DFT results

BaH₄Mg (Cmcm), element: H, temperature: 600, vacancies: 2 / PET-MAD, by classical dynamics / log10 H self-diffusivity (or upper limit) in MD simulations with a universal machine-learned force field at T = 600 K and 2% H-site vacancy concentration: -6.39 cm²/s / log σ_ion (or upper bound) for H from uMLIP MD at T = 600 K and 2% H-site vacancy concentration: -1.08 S/cm / H diffusion activation energy Ea (2% of H sites vacant, MD with a universal MLIP): 0.34 eV
Ge₂Ni₂Sr(101) slab (I4/mmm), NSP calculation / DFT-r2SCAN / surface energy: 1.0 J/m²
SiO2: α-quartz with 1 C, 1 Na and 1 O added, in charge state +1, structure f69871 / our DFT code (PBEsol) / ΔE vs. initial structure: -0.25 eV
Ba₂Cl₆Zn (P2₁) / a hybrid's calculation of manganese's light (HSE06 ΔSCF on r2SCAN+U's structure, scaled to measurement) / Mn²⁺ emission energy: 1.86 eV
B₄RuS₄ (P1) / DFT-r2SCAN / ΔHf: -0.2 eV/atom
Br₃CuPb (Cmcm), Hᵢ center / the study of a defect (r2SCAN+rVV10, against HSE06's band edges) / E_form (mid-gap Fermi level, growth conditions favoring the defect): 1.46 eV
Ir₃SiY₂ (P6₃/mmc) / DFT-PBEsol / net spin moment: 0.0 μB per atom
InSnF3 (P-3) / optB86b-vdW / V/N: 21 Å3/atom
Rh₂TeZr(001) slab (P4/nmm) / PET-MAD, on a structure that it relaxed and DFT didn't / O adsorption energy from a machine-learned potential (structure relaxed with the same potential): 0.38 eV / adsorption energy E_ads of OH (structure optimized and energy computed with a machine-learning interatomic potential): 0.70 eV / ΔE_ads(O) − ΔE_ads(OH) (MLIP energies, MLIP-relaxed geometry): -0.32 eV
Ruddlesden-Popper Ba2ZrO4 (I4/mmm) / r2SCAN with spin-orbit coupling, ΔSCF scaled to measurement / Bi³⁺ A-band absorption energy: 4.25 eV
Ga₃GeNi₃Rh (R3) / a learned potential, on a structure that the potential relaxed and DFT didn't / volume of the MLFF-optimized structure without DFT optimization: 12.80 Å3/atom / ΔEf with both energy and relaxation from an ML potential instead of DFT: -0.508 eV/atom / ΔE_MLIP vs. competing phases (MLIP-relaxed, not DFT-relaxed): 6 meV per atom
gamma-Ge₃N₄ / r2SCAN+rVV10 / ΔHf: -0.1 eV/atom [experiment: Ge3N4 (phase not stated): formation enthalpy -65.3 kJ/mol (298 K)]
Cd2V2O7 (C2/m) / DFT-r2SCAN / V/N: 14 Å3/atom [experiment: Cd2V2O7 (P-1): volume 12.79 Å³/atom (296 K, diffraction)]
Mg₂Pt (I4/mcm), Hᵢ center / DFT-r2SCAN / binding energy Eb of one inserted H atom: -0.13 eV / lattice volume expansion due to a single hydrogen interstitial: -0.4 Å³ / change in total cell magnetisation on addition of one hydrogen atom: 0.00 μB
Al₃BMo₂Zr₃ (P6₃/mcm) / DFT-r2SCAN / calculated density: 6.16 g cm⁻³ / energy of cohesion: 5.53 eV/atom / total DOS at the Fermi energy: 0.553 per eV per atom
wurtzite-kesterite Cu₂S₄SiZn / PET-MAD corrected by r2SCAN, by classical dynamics (remark: an upper limit) / logarithm of the copper tracer diffusion coefficient D* (or its upper limit) in the pristine crystal at 600 K: -8.28 log₁₀ of cm²/s / base-10 logarithm of the copper ion conductivity (or its upper limit) in the pristine crystal at 600 K from molecular dynamics using a DFT-corrected interatomic potential: -3.66 S/cm
AsLuNi (F4̄3m) / DFT-r2SCAN / ΔHf: -1.0 eV/atom
C₂Nb₃S₂ (P3̄m1) / DFT-r2SCAN / net spin moment: 0.0 μB per atom
RhIrGa2 (P4/mmm) / DFT (LDA) / calculated density: 13.57 g cm⁻³ / total DOS at the Fermi energy: 0.44 per eV per atom
Ac₃La(110) slab (Pm3̄m) / DFT-PBE / surface energy: 0.7 J/m²
PbUSe3 (Pnma) / r2SCAN+rVV10 / V/N: 27 Å3/atom
N₂NaRe (P6₃/mmc), start: r²SCAN / GW (G₀W₀@r2SCAN) / calculated band gap: 1.0 eV
InLiO₂ (R3̄m) / DFT-r2SCAN / ΔHf: -1.9 eV/atom
CuGaSe₂ co-doped with 10^19 cm⁻³ Mg and 10^18.8 cm⁻³ Cl and grown at 400 °C with an anion share of 0.4 and a Cu share of 0.1 / VASP (PBEsol) (remark: an upper limit) / base-10 logarithm of the equilibrium solubility in cm⁻³: 10.00
Lu₂O₄Sr (Fd3̄m) / DFT-r2SCAN / calculated density: 7.51 g cm⁻³ / decomposition energy (negative if stable): 39 meV per atom / energy of cohesion: 6.71 eV/atom
Ba₂N₂Ni₃ (Cmce) / r2SCAN+rVV10 / net spin moment: 0.2 μB per atom
Ga₃InAs₃P (strain: +2%) / golden rule with model ε(q) on k·p from HSE with spin-orbit coupling, exact exchange interpolated by composition / base-10 logarithm of the direct hole Auger coefficient: -28.81 cm⁶/s
Ba₂Pd(211) slab (Fm3̄m) / r2SCAN+rVV10 / surface energy: 0.6 J/m²
cubic perovskite CaCl₃Cs (Pm3̄m) / r2SCAN+rVV10 / calculated density: 3.00 g cm⁻³ / decomposition energy (negative if stable): -19 meV per atom / energy of cohesion: 4.08 eV/atom [experiment: density 2.9 g/cm³]
CdP₁₂PbSb₂ (Pnma), Hᵢ center / the study of a defect (r2SCAN, against HSE06's band edges) / E_form (mid-gap Fermi level, growth conditions favoring the defect): 1.35 eV / E_f(H_i⁺, EF = E_VBM): 1.12 eV
CrO₄Pb(001) slab (I4₁/a) / r2SCAN+rVV10 / E_vac − E_VBM (semilocal DFT): 7.20 eV / χ (semilocal DFT): 5.42 eV
cubic Br₆Cs₂Sn / DFT-r2SCAN / highest hole effective mass in any crystal direction: 1.73 m0 / splitting between the top two valence bands at the VBM: 0.00 eV / minimum energy separation to the next conduction band for states near the CBM: 4.10 eV / minimum energy spacing between the highest and second-highest valence bands near the band edge: 0.00 eV / absolute CBM offset between spin channels: 0.00 eV / absolute VBM offset between spin channels: 0.00 eV